Simulation summary

Zn5Te4Se in P3m1 by HSE06, with r²SCAN's spin-orbit correction -> theoretical energy gap of the cell's light-absorbing material 1.24 eV
CuGa3As2Te2 in P-4m2 by HSE06, with r²SCAN's spin-orbit correction -> theoretical energy gap of the cell's light-absorbing material 0.81 eV
Li2Mo3S4 in P1, light: 405, lifetime: 1, gap: G0W0, bands: semilocal by G0W0 from r²SCAN, with r²SCAN's spin-orbit correction -> theoretical energy gap of the cell's light-absorbing material 1.99 eV
2H-MoSe2 in P63/mmc by HSE06, with r²SCAN's spin-orbit correction -> theoretical energy gap of the cell's light-absorbing material 1.38 eV; vs expt.: band gap = 1.1 eV (2H, indirect)
YZnPO in R-3m by HSE06, with r²SCAN's spin-orbit correction -> theoretical energy gap of the cell's light-absorbing material 2.00 eV
ZnSnAsP in I2_12_12_1 by HSE06, with r²SCAN's spin-orbit correction -> theoretical energy gap of the cell's light-absorbing material 1.15 eV
GaSbTe in Pnma by HSE06, with r²SCAN's spin-orbit correction -> theoretical energy gap of the cell's light-absorbing material 0.79 eV
hexagonal ErGaO3 by HSE06, without spin-orbit coupling (remark: 4f levels left out) -> theoretical energy gap of the cell's light-absorbing material 4.73 eV
Ge2SeS in P-1, light: sun, lifetime: 1, gap: HSE06, bands: semilocal by HSE06, with r²SCAN's spin-orbit correction -> theoretical energy gap of the cell's light-absorbing material 1.53 eV; vs expt.: Ge2SeS (alloy, Pnma): band gap = 1.38 eV (polarised absorption and photoreflectance)
ThSe2Br2 in P-1 by HSE06, with r²SCAN's spin-orbit correction -> theoretical energy gap of the cell's light-absorbing material 2.78 eV
PdSe in P42/mbc by HSE06, with r²SCAN's spin-orbit correction -> theoretical energy gap of the cell's light-absorbing material 0.89 eV; vs expt.: PdSe (B34, P42/m): band gap = 0.2 eV (polycrystal, thermal gap, n-type)
In3AsP2 in Cc by HSE06, with r²SCAN's spin-orbit correction -> theoretical energy gap of the cell's light-absorbing material 1.02 eV
KSi3As3 in Pbam, light: 520, lifetime: 1, gap: HSE06, bands: semilocal, electron mobility: 5100, hole mobility: 4300 by HSE06, with r²SCAN's spin-orbit correction (remark: with an input set by hand) -> theoretical energy gap of the cell's light-absorbing material 2.02 eV
MgHgSn2P4 in I-4 by HSE06, with r²SCAN's spin-orbit correction -> theoretical energy gap of the cell's light-absorbing material 1.30 eV
CuAlGeSe4 in I-4 by HSE06, with r²SCAN's spin-orbit correction -> theoretical energy gap of the cell's light-absorbing material 1.95 eV; vs expt.: CuAlGeSe4 (tetragonal): band gap = 2.34 eV